| formula | symmetry | case | method | remark | result | expt. |
|---|---|---|---|---|---|---|
| orthorhombic Ag2Te | #63 | - | PET-OMAD-S (machine-learned potential) | - | volume 25.0 Å³ per atom | Ag2Te (P21/c): volume 22.61 Å³/atom (diffraction) |
| Cu2Se | Pn-3m | - | r2SCAN meta-GGA | - | Poisson's ratio (Hill average) 0.494 | - |
| monoclinic Mg2Sn2SiO8 | #12 | - | MACE-MPA-0 (machine-learned potential) | - | lowest optical phonon at the zone centre (negative if imaginary) -163.3 cm⁻¹ | - |
| AlN | F-43m | at 12 GPa | DFT (PBEsol) | - | volume 10.0 Å³ per atom | AlN (P63mc) at ambient pressure: volume 10.43 Å³/atom (diffraction) |
| cubic CaTiIrGa | #216 | - | DFT (PBEsol) | - | volume 16.2 Å³ per atom | - |
| orthorhombic Hf3SiO | #63 | under an applied pressure of 3 GPa | r2SCAN meta-GGA | - | density of states within about 0.2 eV of the Fermi level 0.261 states/eV per atom | - |
| trigonal Cd3Hg2ZnTe6 | #156 | (0001)-plane biaxial strain: +1.6% | TASK | - | calculated smallest direct gap 0.833 eV | - |
| monoclinic MgCu2SiS2Se2 | #5 | - | HSE12s | - | mean electron mass 0.23 electron masses | - |
| open-framework Si (Si24) | Cmcm | +1.6% uniaxial strain along [001] | MS0 | - | hole mass (harmonic mean over directions) 0.338 m_e; energy relative to the unstrained cell 2.539 meV/atom; uniaxial stress, positive in tension 2.361 GPa | unstrained Si (diamond, Fd-3m): hole mass 0.52 m_e (300 K) |
| monoclinic Li2HgSnSSe3 | #8 | - | optB88-vdW | - | volume 26.2 Å³ per atom | - |
| orthorhombic Ga4BPAs4 | #44 | (100)-plane biaxial strain: -1% | HSE06 hybrid DFT | - | longest distance from Ga to its first shell of neighbours 2.415 Å; strain normal to the (100) plane 0.541 % | - |
| tetragonal MoRh6Sn | #123 | (001)-plane biaxial strain: +2% | SevenNet-0 (machine-learned potential) | - | volume 15.3 Å³ per atom | - |
| tetragonal ZnY2Pd3 | #123 | (001)-plane biaxial strain: +2% | SG4 | doubtful: the k-mesh, or the interpolation on it, may be too coarse | density of states within about 0.2 eV of the Fermi level 0.505 states/eV per atom; energy relative to the unstrained cell 7.184 meV/atom; mean in-plane stress, positive in tension 3.084 GPa | - |
| tetragonal SmSnO | #129 | - | HSE06 hybrid DFT | - | volume 21.5 Å³ per atom | - |
| cubic AgInSn | #216 | lattice fixed to that of CuInSn | HSE06 hybrid DFT | - | density of states within about 0.2 eV of the Fermi level 0.268 states/eV per atom; mean Fermi velocity 14.12 10⁵ m/s | - |
| tetragonal LuNb2Al4 | #139 | - | r2SCAN meta-GGA | - | energy of formation -0.47 eV per atom | - |
| hexagonal Mo4NiGaC2 | #187 | - | SevenNet-0 (machine-learned potential) | - | volume 12.8 Å³ per atom | - |
| trigonal InCdTiCl6 | #149 | - | optB86b-vdW | - | net moment 0.11 μB per atom | - |
| Tl2GeSe3 | P-1 | +0.75% biaxial strain in the (001) plane | r2SCAN meta-GGA | - | calculated band gap 1.43 eV | unstrained Tl2GeSe3 (triclinic, P-1): band gap 1.7 eV |
| LiPO2 | P21/m | - | rev-vdW-DF2 | - | lowest optical phonon at the zone centre (negative if imaginary) 97.92 cm⁻¹ | - |
| tetragonal TaAgGa2 | #123 | - | HSE06 hybrid DFT | - | volume 16.2 Å³ per atom | - |
| cubic NbMn2Ga | #225 | ferromagnetic | HSE06 hybrid DFT | - | net moment 1.53 μB per atom | - |
| orthorhombic Ta2NbB4 | #71 | - | HSE06 hybrid DFT | - | calculated band gap 0.00 eV | - |
| TaTiCo3Cu | R3m | - | HSE06 hybrid DFT | doubtful: the cells may be in different spin or electronic states, so their differences needn't come from the stated change | density of states within about 0.2 eV of the Fermi level 0.593 states/eV per atom | - |
| triclinic C10H18Br2N4Se2Sn | #2 | - | r2SCAN+D3(BJ) | - | volume 11.4 Å³ per atom | - |
| rocksalt InP | - | (001)-plane biaxial strain: -1.5% | HSE06 hybrid DFT | - | calculated band gap 0.00 eV | unstrained InP (F-43m): band gap 1.41 eV |
| orthorhombic In5As3S3 | #25 | - | B1WC | - | calculated smallest direct gap 1.077 eV; median energy of the optical transitions 4.992 eV | - |
| A15 Cr3Pt | #223 | - | HISS | doubtful: a missing or small moment may come from starting with too little spin, or none | volume 12.1 Å³ per atom | volume 13.08 Å³/atom (diffraction) |
| trigonal Cd2ZnTe3 | #156 | - | MACE-MPA-0 (machine-learned potential) | - | volume 34.4 Å³ per atom | - |
| trigonal NbMo3Se6Te2 | #156 | (0001)-plane biaxial strain: +1.6% | rev-vdW-DF2 | doubtful: the average over energy may be far from the value at the Fermi level itself, and can even change the other way | density of states within about 0.4 eV of the Fermi level 0.258 states/eV per atom | - |
| rhombohedral Sb3Te4 | #166 | under an applied pressure of 4.5 GPa | rev-vdW-DF2 | - | volume 29.7 Å³ per atom | - |
| monoclinic In2AlGaP2As2 | #3 | - | HSE06 hybrid DFT | - | volume 24.2 Å³ per atom | - |